Computed values

At the r²SCAN+rVV10 level, HgGeS [P3m1] (-1.2% equibiaxial strain in (0001)) shows an energy relative to the unstrained cell of 1.617 meV/atom and a mean in-plane stress, positive in tension of -0.894 GPa.
At the GGA-PBEsol level, BeCd4SeTe4 [Imm2] shows a volume of 30.2 Å³ per atom.
At the SCAN level, RhMoVTa [F-43m] shows a volume of 15.0 Å³ per atom.
According to HSE12s+SOC, WHf3Ti2C3 [P3m1] has a density of states within about 0.2 eV of the Fermi level of 0.542 states/eV per atom.
At the DFT-LDA level, Li5Na [P-62m] shows a bulk modulus of 14 GPa.
According to HSE03, Co3AlGe2 [P6/mmm] (constrained to the SnCo3Ge2 lattice) has a density of states within about 0.2 eV of the Fermi level of 0.270 states/eV per atom, a spin polarisation near the Fermi level of -18.08 % and a largest spin moment on one atom of 0.625 μB.
According to optB88-vdW, 2H-WS2 [P63/mmc] (+4.5% shear strain between [0001] and [1-100]) has a calculated smallest direct gap of 1.780 eV. In experiments on unstrained WS2 (P63/mmc), the smallest direct gap is 1.97 eV (spectroscopic ellipsometry).
According to PET-OMAD-S (machine-learned potential), IrW3 [Pm-3n] (remark: without LO-TO splitting) has a top optical phonon of 242 cm⁻¹.
At the MACE-MPA-0 (machine-learned potential) level, Au2RbK3Sb2 [Pm] shows a shear modulus (Hill average) of 8.13 GPa, a Young's modulus (Hill average) of 21.43 GPa, a Poisson's ratio (Hill average) of 0.317, a longitudinal speed of sound in a polycrystal of 2.489 km/s, a transverse speed of sound in a polycrystal of 1.288 km/s and an elastic Debye temperature of 130.5 K.
According to GGA-PBEsol, ZrCdAg2Se2Te2 [Fmm2] (remark: without LO-TO splitting) has a top optical phonon of 258 cm⁻¹.
According to GGA-PBEsol, wurtzite gallium phosphide has a volume of 20.1 Å³ per atom. Experimentally, GaP (F-43m) has a volume of 20.24 Å³/atom (diffraction).
At the r²SCAN+D3(BJ)-ATM level, Ta2Y3La2O12 [C2/m] shows a volume of 14.1 Å³ per atom.